We ran LDA against the same mixture on NiMnAl₂O₆ [R3] (compare: mixture) and found that its LDA energy relative to the mixture of competing phases is 53 meV per atom. When Ra₂ZnSi₂O₇ [P-42₁m] is calculated with r²SCAN, the net magnetization is 0.00 μB per atom. We ran r²SCAN on Ni₄Hf₄S₁₁ [P-3m1] and found that its heat of formation is -1.25 eV per atom. We ran r²SCAN on LiPtIn [Fdd2] and found that its volume per atom is 16.1 Å^3/atom. We ran G0W0 from r2SCAN on Cs2SiF6 [Fm-3m] (start: r²SCAN) and found that its minimum over k of E_c(k) − E_v(k) in r2SCAN-based G0W0 is 11.97 eV and its offset of the smallest direct gap above the band gap in G0W0 starting from r2SCAN is 0.00 eV. We ran r2SCAN+U on NiVF6 [R-3] and found that its mass density is 3.87 g/cm^3. When MnBO₃ [R-3] is calculated with PBE, the max. atomic moment is 3.99 μB, the μ_0M_s is 0.26 T and the energy of the lowest non-ferromagnetic order relative to the ferromagnetic state is -36 meV per magnetic atom. We ran r²SCAN on Cu₂V₂O₇ [Fdd2] and found that its volume per atom is 12.8 Å^3/atom. In the lab, it shows a volume of 12.71 Å³/atom (diffraction). We ran HSE06 on minrecordite (CaZn(CO₃)₂) and found that its calculated electronic band gap is 6.21 eV. We ran r²SCAN on TlScSnS₃ [P3m1] and found that its mass density is 5.26 g/cm^3, its signed distance to the hull of all other phases (positive above) is 55 meV per atom and its cohesive energy E_c is 4.21 eV per atom. When MoNiSi [Cmcm] is calculated with r²SCAN, the heat of formation is -0.51 eV per atom. We ran HSEsol on LiBaInSb2 [I-4m2] and found that its calculated minimum direct band gap is 0.46 eV, its mass density is 5.75 g/cm^3 and its signed distance to the hull of all other phases (positive above) is -19 meV per atom.